DFT results

compound & symmetry & method & mean atomic volume [Å³/atom] & lab value \\
\hline
HfCuF$_{6}$ & #139 & r2SCAN & 16 & - \\
Ba2CaWO6 & Fm-3m & PBE & 15 & Ba2CaWO6 (I4/m): volume = 14.81 Å³/atom (diffraction) \\